[r²SCAN+rVV10] CsSn₆Te₈ (110) (space group Immm): work function = 4.05 eV
[Boltzmann equation in PET-MAD, on a structure that the potential relaxed and DFT didn't] ZnGa₂Te₄ (space group I-4), temperature: 300: mean lattice thermal conductivity at 300 K by the Boltzmann equation in a learned potential = 6.13 W/(m K), lattice thermal conductivity in its best direction at 300 K by the Boltzmann equation in a learned potential = 6.80 W/(m K), lattice thermal conductivity in its worst direction at 300 K by the Boltzmann equation in a learned potential = 5.79 W/(m K), ratio of the best direction's lattice thermal conductivity to the worst's at 300 K by the Boltzmann equation in a learned potential = 1.17, mean lattice thermal conductivity with one isotope of each element at 300 K by the Boltzmann equation in a learned potential = 6.30 W/(m K), mean width of the phonons, as a share of their frequency, at 300 K by the Boltzmann equation in a learned potential = 0.80 %
[r2SCAN meta-GGA] orthorhombic NdGaO₃, temperature: 300, carriers: electrons, doping: 19: ratio of the best axis's peak power factor with electrons at 300 K by AMSET to the worst axis's at that doping = 1.3, peak figure of merit with electrons at 300 K for an assumed lattice = 0.10, electrons' deformation potential = 10.7 eV, electronic permittivity, as AMSET was given it = 4.5, static permittivity, as AMSET was given it = 20.2, polar phonon's effective energy = 68 meV
[DD-r²SCANH with spin-orbit coupling] AgMgGaTe₃ (space group Cm): calculated band gap = 1.17 eV
[r2SCAN meta-GGA] FeSi-type PdGa, spin-unpolarized: volume = 14.8 Å³/atom; vs measured: PdGa (P213): volume = 14.68 Å³/atom (295 K, diffraction)
[r2SCAN meta-GGA] TaRhP (space group Pnma): density = 12.40 g/cm³, energy above competing phases = 35 meV/atom, cohesive energy = 6.42 eV/atom, states at Fermi level = 0.56 per eV per atom
[r2SCAN meta-GGA] Ca₂PbSiN₄ (space group I-42m): energy of formation = -0.59 eV/atom
[r²SCAN+U] TiVO₃ (space group R3c): largest atomic moment = 1.96 μB, magnetisation = 0.00 T, lead of parallel spins over the best other order = -58 meV per magnetic atom
[r2SCAN meta-GGA] La2Bi2O7 (space group Fd-3m): volume = 15.8 Å³/atom
[r2SCAN meta-GGA] Mg₂Ni₃Zn (10-12) (space group P6₃/mmc), spin-unpolarized: work function = 3.87 eV
[r²SCAN+rVV10] Sc₃GeC (space group Pm-3m): bulk modulus = 114 GPa
[G0W0 with spin-orbit coupling] MgCd₃Se₄ (space group P-43m): calculated band gap = 2.26 eV
[HSE06 hybrid DFT] YInS₃ (space group Pnma): calculated least direct gap = 2.01 eV
[r2SCAN meta-GGA] CsLuCdTe₃ (space group Cmcm): energy of formation = -1.25 eV/atom
[G₀W₀@r²SCAN, with spin-orbit coupling where it matters, at 300 K] tetragonal perovskite PbTiO₃: density-of-states mass of the electrons by G0W0 = 2.59 mₑ
[DD-RSH-CAM with spin-orbit coupling] wurtzite-stannite Cu₂CdGeS₄: calculated excess of the least direct gap over the band gap by DD-RSH-CAM = 0.00 eV